Calculated properties

## orthorhombic Sc₄InN₅ [Immm, no. 71], +2.4% axial strain in the [001] direction
DFT-LDA results
computed minimum direct energy gap: 0.566 eV

## orthorhombic Sr₂ZrTiO₆ [Pmm2, no. 25]
HSE06 hybrid DFT results
computed minimum direct energy gap: 4.466 eV

## cubic perovskite LaScO3 [Pm-3m]
DFT (PBE) results
computed minimum direct energy gap: 2.846 eV
measured: LaScO3 (Pnma): band gap 6.0 eV (onset of optical conductivity)

## orthorhombic AgNO₂ [Imm2, no. 44]
GW (G0W0@PBE) results
computed minimum direct energy gap: 3.551 eV

## MoF3 [R-3c]
DFT (PBEsol) results
computed minimum direct energy gap: 1.580 eV

## hexagonal Mg₂ZnO₃ [P6̄m2, no. 187], +0.5% biaxial strain parallel to (0001)
DFT (PBE) results
computed minimum direct energy gap: 2.331 eV

## hexagonal Ga₂AlN₃ [P6₃mc, no. 186]
AM05 results
computed minimum direct energy gap: 2.368 eV
measured: Ga2AlN3 (alloy, P63mc): band gap 4.09 eV (film, photoluminescence peak)

## tetragonal TiS₂ [I4̄2d, no. 122]
DFT (PBEsol) results
computed minimum direct energy gap: 1.735 eV

## 3C-SiC [F-43m], +1% biaxial strain in the (111) plane
GW (G0W0@PBE) results
computed minimum direct energy gap: 5.512 eV
measured: unstrained SiC (cubic, F-43m): smallest direct gap 6.0 eV (300 K)

## orthorhombic Ca₅Ga₂As₆ [Pbam, no. 55], 2 GPa
HSE06@PBE results
computed minimum direct energy gap: 0.748 eV

## hexagonal AlB₅N₆ [P6̄2m, no. 189], +4.5% biaxial strain parallel to (0001)
GFN1-xTB (tight binding) results
computed minimum direct energy gap: 1.815 eV

## Rb4HCl3 [P4/mmm], -1.5% biaxial strain in the (100) plane, other dimensions held
PBE0@PBE results
computed minimum direct energy gap: 5.349 eV